cubic GaMo4Se8: calculated and measured properties

Volume: calculated: SevenNet-l3i5 (machine-learned potential) 21.03 Å³/atom; GGA-PBEsol 19.93 Å³/atom; MACE-MPA-0 (machine-learned potential) 21 Å³/atom; PET-OMat-S (machine-learned potential) 20.88 Å³/atom; GGA-PBE 20.94 Å³/atom; r2SCAN meta-GGA 20.72 Å³/atom | expt.: 20.17 Å³/atom (100 K, diffraction); 20.20 Å³/atom (65 K, diffraction); 20.42 Å³/atom (300 K, diffraction); 20.26 Å³/atom (diffraction)
Lattice constant a: calculated: GGA-PBE 10.29 Å; GGA-PBEsol 10.12 Å; r2SCAN meta-GGA 10.24 Å | expt.: 10.161 Å (100 K, diffraction); 10.202 Å (300 K, diffraction)